Computed values

Al4BP5 (R3m) | GFN1-xTB (tight binding) | bulk elastic modulus: 81 GPa
AlCoRhZr (F$\bar{4}$3m) | DFT-r2SCAN (remark: not the ground state) | D(E) averaged from about 0.2 eV below to about 0.2 eV above E$_{F}$: 0.302 states/eV per atom | average Fermi velocity: 4.519 10⁵ m/s | near-E$_{F}$ spin polarization: 99.74 % | largest local magnetic moment (spin contribution): 1.258 μ_B
Mg6LaTi (P4/mmm) | PET-OMat-S (machine-learned potential) (remark: not the ground state) | C$_{44}$: 40.34 GPa | Hill-averaged Poisson ratio: 0.247 | longitudinal sound velocity v$_{l}$ (polycrystalline): 5.182 km s⁻¹ | shear sound speed (polycrystalline): 3.005 km s⁻¹ | θ$_{D}$ from the mean sound velocity: 346.0 K
ordered Mg$_{0.25}$Hg$_{0.75}$S$_{0.5}$Se$_{0.5}$ (R3m) | SG4 | G$_{H}$: 14.50 GPa | Young's modulus E in the Hill approximation: 39.88 GPa | C$_{11}$: 78.24 GPa | C$_{12}$: 43.66 GPa | C$_{13}$: 38.52 GPa | C$_{33}$: 82.09 GPa
ordered AgGaS$_{0.5}$Te$_{1.5}$ (P3m1) | HSE06+D3(BJ) | D(E) averaged from about 0.2 eV below to about 0.2 eV above E$_{F}$: 0.537 states/eV per atom
SnCaNaK (F$\bar{4}$3m) | PET-MAD-S 1.6 (machine-learned potential) | G$_{H}$: 14.41 GPa | Young's modulus E in the Hill approximation: 35.76 GPa | C$_{11}$: 39.11 GPa | C$_{12}$: 14.99 GPa | C$_{44}$: 16.22 GPa | Hill-averaged Poisson ratio: 0.241
ordered MoGe$_{0.5}$Sn$_{0.5}$ (R$\bar{3}$m) | DFT-PBEsol | lowest optical phonon frequency at Γ (imaginary shown as negative): -40.37 cm-1
AgRuO$_{3}$ (Pmmm) | DFT-PBEsol | bulk elastic modulus: 164 GPa
InAuTe$_{4}$ (C2/m), biaxial ε$_{∥}$ = -3%, (001) plane | DFT-HSE06 | D(E) averaged from about 0.2 eV below to about 0.2 eV above E$_{F}$: 0.135 states/eV per atom | ΔE vs. the undeformed cell: 9.045 meV per atom | direction-averaged in-plane stress σ$_{ip}$ (positive for tension): -1.430 GPa
ordered Cd$_{0.2}$Zn$_{0.8}$S$_{0.6}$Te$_{0.4}$ (R3m), biaxial ε$_{∥}$ = +0.75%, (11$\bar{2}$0) plane | PET-OMAD-S (machine-learned potential) | mean atomic volume: 23.9 A^3/atom
BiZnO$_{2}$I (I4mm) | DFT-r2SCAN | ΔE$_{f}$: -1.18 eV per atom
SnSi$_{2}$Ge$_{3}$ (Cm), +2% biaxial (001) strain at constant perpendicular cell length | DFT-r2SCAN (remark: without LO-TO splitting) | top zone-centre optical mode: 435 cm-1
Ti$_{2}$YN$_{3}$ (I4/mmm) | PET-MAD-S 1.6 (machine-learned potential) | mean atomic volume: 11.3 A^3/atom
SnAuPr (P6$_{3}$mc) | DFT-PBEsol | mean atomic volume: 24.1 A^3/atom
rutile-type RuO$_{2}$ | HISS | computed energy gap: 0.00 eV; vs measured: band gap = 0 eV (a metal, no gap)
Pd$_{2}$CaAs$_{2}$P$_{2}$ (Immm) | DFT-r2SCAN | density ρ: 5.304 g cm⁻³ | average distance from each atom to its closest neighbor: 2.448 Å | cell parameter a: 5.467 Å | cell parameter along the b axis: 7.155 Å | lattice parameter c: 7.438 Å | mean separation ⟨d⟩ between phosphorus and its 4 closest neighbors: 2.336 Å
Pt$_{8}$Ta (I4/mmm) | r²SCAN-L | mean atomic volume: 15.8 A^3/atom
AlPtMo$_{3}$Nb$_{3}$ (Pmm2) | TM | D(E) averaged from about 0.2 eV below to about 0.2 eV above E$_{F}$: 1.119 states/eV per atom
Ag$_{2}$AsS$_{3}$ (Imm2) | DFT (LDA) | D(E) averaged from about 0.2 eV below to about 0.2 eV above E$_{F}$: 0.458 states/eV per atom
AlYF$_{6}$ (Fm$\bar{3}$m) | SevenNet-0 (machine-learned potential) | mean atomic volume: 16.2 A^3/atom
AgCd (R$\bar{3}$m) | DFT-r2SCAN | basal-plane resistivity due to electron-phonon scattering at room temperature: 4.316 μΩ·cm | phonon-induced electrical resistivity in the c direction at room temperature: 4.187 μΩ·cm | electron-phonon coupling strength λ: 0.295 | electron mean free path at room temperature: 22.82 nm; vs measured: AgCd (Pm-3m): resistivity = 6.6 μΩ cm (298 K)
SrGe5Te6 (C2/m) | DFT-HSE06 | mean distance between the germanium site and the 6 closest atoms: 3.044 Å
ordered Hg$_{0.2}$Mg$_{0.8}$S (I$\bar{4}$m2) | DFT-HSE06 | conduction-band effective mass: 0.29 m₀
α-CF4 (C2/c), at 4 GPa | BEEF-vdW (remark: without LO-TO splitting) | top zone-centre optical mode: 1246 cm-1
InMoHf$_{2}$ (P4/mmm), P = 6 GPa | WC (remark: without LO-TO splitting) | top zone-centre optical mode: 206 cm-1
VRh (P2/m), +2% biaxial strain in the (001) plane, other dimensions held | DFT-PBEsol | lowest optical phonon frequency at Γ (imaginary shown as negative): 111.7 cm-1
MgSiO$_{3}$ (Pmma) | rev-vdW-DF2 | m$_{h}$* (harmonic average over directions): 2.063 m₀ | energy per atom referenced to the Cmcm structure: -104.6 meV per atom
SnRh$_{2}$Ba (R$\bar{3}$m), +1.5% uniaxial deformation along [0001] | HSE12s | mean atomic volume: 24.5 A^3/atom
Rb$_{2}$AsOF$_{5}$ (I4mm), biaxial ε$_{∥}$ = -0.5%, (110) plane | DFT-r2SCAN | ΔE vs. the undeformed cell: 0.082 meV per atom | direction-averaged in-plane stress σ$_{ip}$ (positive for tension): -0.149 GPa
TaZrC2 (P-6) | SCAN | mean atomic volume: 13.4 A^3/atom
PtNiRh$_{4}$La$_{2}$B$_{2}$ (I4/mmm) | DFT-PBEsol | longitudinal sound velocity v$_{l}$ (polycrystalline): 4.962 km s⁻¹ | shear sound speed (polycrystalline): 2.399 km s⁻¹ | θ$_{D}$ from the mean sound velocity: 325.7 K
CuZnPt$_{2}$Ba$_{4}$Sb$_{4}$ (Imm2), -2% uniaxial deformation along [001] | DFT-r2SCAN | lowest optical phonon frequency at Γ (imaginary shown as negative): 47.85 cm-1